Simulation summary

| Formula | Space group | System | Functional | Remark | Result | measured |
|---|---|---|---|---|---|---|
| TeSe | P3221 | +1.6% biaxial strain in the (0001) plane | GW (G₀W₀@PBE) | - | computed minimum direct band gap 0.574 eV | unstrained Se0.5Te0.5 (alloy, P3121): optical gap = 0.75 eV (approximate, nominal composition, optical absorption) |
| ordered Ba₀.₅Sr₀.₅Al₄ | Cmmm | - | SevenNet-0 (machine-learned potential) | - | volume 23 Å3/atom | - |
| WTiMo2Te8 | Pmm2 | - | rev-vdW-DF2 | - | a 3.568 angstrom; unit-cell edge length b 13.82 angstrom; unit-cell edge length c 6.217 angstrom; crystal density 7.825 g cm⁻³; average nearest-neighbor distance 2.738 angstrom; shortest center-to-vertex distance in the Ti coordination polyhedron 2.745 angstrom | - |
| Gd3CoAu5 | R-3 | - | PBE+U | - | E_f -0.6 eV/atom | - |
| SiO₂ | I4₁/amd | - | HSE06@PBE | - | computed minimum direct band gap 8.936 eV | SiO2 (P42/mnm): optical gap = 8.75 eV (single crystal, 290 K, optical absorption threshold) |
| Hf₂ZrS₅Se | P3m1 | -0.75% biaxial strain in the (0001) plane | PBE+D3(BJ) | - | E(ε) − E(0) 1.423 meV atom⁻¹; average in-plane stress (σxx + σyy)/2 (tensile > 0) -1.250 GPa | - |
| ordered W₀.₅Mo₀.₅Si₂ | P2 | -1.5% biaxial strain in the (001) plane | DFT (PBE) | doubtful: it includes the strain energy of another functional's geometry | E(ε) − E(0) 18.47 meV atom⁻¹ | - |
| IrWO₅ | Amm2 | -2% uniaxial strain along [010] | r2SCAN meta-GGA | - | a 3.762 angstrom; unit-cell edge length b 3.842 angstrom; unit-cell edge length c 12.43 angstrom; crystal density 8.433 g cm⁻³; average nearest-neighbor distance 1.877 angstrom; shortest center-to-vertex distance in the O coordination polyhedron 1.779 angstrom | - |
| alpha-NaCoO₂ | - | at 20 GPa | SCAN | doubtful | electron band mass 1.18 m0 | - |
| PdAuSn₈ | C222 | -0.75% biaxial strain in the (001) plane | DFT (PBEsol) | - | density of states within about 0.2 eV of the Fermi energy 0.373 states/eV per atom; average in-plane stress (σxx + σyy)/2 (tensile > 0) -1.004 GPa | - |
| hexagonal La₂O₃ | P3̄m1 | -2% uniaxial strain along [0001] | r²SCAN+D3(BJ) | - | computed minimum direct band gap 4.364 eV | La2O3 (C-form, Ia-3): optical gap = 5.6 eV (film, onset of strong absorption, UV absorption edge) |
| Y₂LuScO₆ | P6̄m2 | - | SevenNet-l3i5 (machine-learned potential) | - | c44 73.05 GPa; VRH Poisson's ratio 0.308; longitudinal wave velocity of the polycrystalline aggregate 6.369 km/s; polycrystalline transverse sound velocity 3.355 km/s; Debye temperature ΘD from the average sound velocity 459.6 K | - |
| Si₃C₅ | P4̄3m | -2.25% biaxial strain in the (001) plane | Tersoff (force field) | - | lowest zone-centre optic mode frequency (negative when imaginary) 723.8 cm-1 | - |
| In₄AlN₃P₂ | R3m | - | DFT (PBE) | - | volume 19 Å3/atom | - |
| Ba₂SrSn₃O₉ | P3̄m1 | - | SevenNet-l3i5 (machine-learned potential) | - | lowest zone-centre optic mode frequency (negative when imaginary) -90.98 cm-1 | - |
| rutile TiO₂ | - | +1.5% biaxial strain in the (001) plane | GFN1-xTB (tight binding) | - | computed minimum direct band gap 1.528 eV | unstrained TiO2 (rutile, P42/mnm): smallest direct gap = 3.2 eV |